{"compound": "C8H2Cl4O4", "space_group": "C2/m", "system": "at 6 GPa", "method": "HSE06+D3", "unit-cell parameter a [Å]": 7.788, "b-axis lattice constant [Å]": 10.63, "length of lattice vector c [Å]": 5.056, "volumetric mass density [g/cm³]": 2.412, "average nearest-neighbor distance [Å]": 1.332, "minimum distance from Cl to its nearest neighbors [Å]": 1.685}
{"compound": "orthorhombic Cr4Fe2AlGa", "space_group": "Pmmn", "system": "-2% isotropic strain within the (010) plane", "method": "PBEsol", "volume [A^3/atom]": 11.0}
{"compound": "monoclinic C7H5P", "space_group": "Pc", "system": "ε = +1% along [010], all other strain components zero", "method": "r2SCAN+D3(BJ)", "m_e* [mₑ]": 2.15}
{"compound": "LiTiPb2O6", "space_group": "R3", "method": "LDA", "remark": "doubtful: it includes the strain energy of another functional's geometry", "formation energy from the elements [eV per atom]": -2.04}
{"compound": "trigonal TaPt2S2Se4", "space_group": "P3m1", "method": "MS-B86bl", "computed band gap [eV]": 0.00}
{"compound": "rhombohedral Sr4IrAg3", "space_group": "R-3m", "method": "r2SCAN-L", "average DOS within approximately ±0.2 eV of the Fermi level [states/eV per atom]": 0.539}
{"compound": "tetragonal K5PtCuO2", "space_group": "P4/mmm", "system": "at the lattice parameters of K5PtAuO2", "method": "MACE-MPA-0 (machine-learned potential)", "K_0 [GPa]": 20}
{"compound": "L12 HfPt3", "method": "HSE12s", "K_0 [GPa]": 253}
{"compound": "perovskite KZnF3", "space_group": "Pm-3m", "system": "+1.2% isotropic strain within the (110) plane", "method": "GW (G₀W₀@PBE)", "computed band gap [eV]": 7.45}
{"compound": "orthorhombic La2Ru3Pd4", "space_group": "Fmmm", "method": "r2SCAN", "formation energy from the elements [eV per atom]": -0.35}
{"compound": "orthorhombic MoTiSe4", "space_group": "Cmmm", "method": "LDA", "volume [A^3/atom]": 21.4}
{"compound": "hexagonal CaNiSi2", "space_group": "P6_3/mmc", "method": "SCAN", "average DOS within approximately ±0.2 eV of the Fermi level [states/eV per atom]": 0.292}
{"compound": "Lu2O3", "space_group": "Cmcm", "system": "-3% biaxial strain in the (010) plane", "method": "HSE06", "computed min. direct gap [eV]": 4.106, "median optical transition energy E_med [eV]": 11.15, "measured": "unstrained Lu2O3 (cubic, Ia-3): band gap 5.8 eV"}
{"compound": "cubic Co", "space_group": "Fm-3m", "system": "under uniaxial strain of -2% in the [001] direction", "method": "PBEsol", "average DOS within approximately ±0.2 eV of the Fermi level [states/eV per atom]": 1.131, "average electron speed at the Fermi level [10⁵ m/s]": 3.766, "spin polarization around the Fermi energy [%]": -73.67, "highest spin moment of any atom [μB]": 1.690, "energy difference ΔE with respect to the unstrained lattice [meV/atom]": 2.324, "uniaxial stress (tension positive) [GPa]": -3.345, "measured": "Co (cubic close-packed (fcc), nanocrystalline, Fm-3m): ordered moment 1.8 μB (film, 21.6 nm, for Co, 300 K, SQUID magnetometry)"}
{"compound": "rhombohedral CdS", "space_group": "R3m", "system": "under uniaxial strain of -1.5% in the [1-100] direction", "method": "LDA", "volume [A^3/atom]": 23.6, "measured": "unstrained CdS (F-43m): volume 24.81 Å³/atom (diffraction)"}
{"compound": "Hf3TiAu6", "space_group": "Amm2", "method": "LDA", "net magnetic moment μ [μB per atom]": 0.00}
{"compound": "tetragonal NbSbTe", "space_group": "P4/nmm", "method": "r2SCAN", "average DOS within approximately ±0.2 eV of the Fermi level [states/eV per atom]": 1.020}
{"compound": "trigonal Co3Ni5Si4", "space_group": "P3m1", "method": "r2SCAN", "volumetric mass density [g/cm³]": 7.569, "average nearest-neighbor distance [Å]": 2.309, "unit-cell parameter a [Å]": 3.876, "length of lattice vector c [Å]": 9.823, "average distance from the Si site to its 11 nearest neighbors [Å]": 2.450}
{"compound": "orthorhombic CuNiAgIn", "space_group": "Pmm2", "method": "PBEsol", "R(589 nm) [%]": 62.26, "extinction coefficient k at 589 nm": 3.655, "optical constant n at 193 nm": 1.200, "extinction coefficient k at 193 nm": 1.854}
{"compound": "tetragonal URhGa5", "space_group": "P4/mmm", "method": "PBEsol", "volume [A^3/atom]": 17.3}
{"compound": "orthorhombic RhAlCu2", "space_group": "Pmm2", "system": "-1% isotropic strain within the (001) plane", "method": "PBEsol", "volume [A^3/atom]": 12.6}
{"compound": "monoclinic CrPtPdNi", "space_group": "P2/m", "system": "(010) in-plane biaxial strain of +1.6%, no out-of-plane cell relaxation", "method": "PBEsol", "average DOS within approximately ±0.4 eV of the Fermi level [states/eV per atom]": 1.296, "highest spin moment of any atom [μB]": 2.899, "energy difference ΔE with respect to the unstrained lattice [meV/atom]": 10.09, "average of the two in-plane principal stresses (tension taken as positive) [GPa]": 7.294}
{"compound": "triclinic C16H4Cl4N4", "space_group": "P-1", "method": "r2SCAN+D3(BJ)", "computed band gap [eV]": 1.73}
{"compound": "tetragonal Rb4HfS4", "space_group": "I-42m", "method": "LDA", "remark": "doubtful: it relaxed to a cell whose proportions differ from the given one's by over 8%", "volume [A^3/atom]": 38.5}
{"compound": "monoclinic Ni2VPO7", "space_group": "Cm", "system": "moments aligned in the same direction", "method": "r2SCAN", "net magnetic moment μ [μB per atom]": 0.36}
{"compound": "monoclinic AgCrP2S6", "space_group": "P2/c", "method": "rSCAN", "remark": "not the ground state", "highest spin moment of any atom [μB]": 3.020}
{"compound": "trigonal Mg5ZnSTe5", "space_group": "P3m1", "method": "LDA", "computed min. direct gap [eV]": 1.400}
{"compound": "cubic ZrRuFeSn", "space_group": "F-43m", "system": "at the lattice parameters of ZrRuFeGe", "method": "r2SCAN", "average nearest-neighbor distance [Å]": 2.654, "average distance from the Sn site to its 8 nearest neighbors [Å]": 2.654}
{"compound": "orthorhombic CdZr3O", "space_group": "Cmcm", "method": "HSE06", "volume [A^3/atom]": 18.1}
{"compound": "rhombohedral In4C3", "space_group": "R-3m", "method": "SOGGA", "volume [A^3/atom]": 16.5}
{"compound": "rhombohedral Mg2Zn3S3Te2", "space_group": "R3m", "method": "HSE06", "unit-cell parameter a [Å]": 4.127, "length of lattice vector c [Å]": 50.13, "volumetric mass density [g/cm³]": 4.016, "average nearest-neighbor distance [Å]": 2.446}
{"compound": "Zr3GeP", "space_group": "Cm", "system": "Cm order with 50% unlike pairs", "method": "PET-OMAD-S (machine-learned potential)", "polycrystalline transverse sound velocity [km/s]": 2.518, "Debye temperature from elastic constants [K]": 312.1}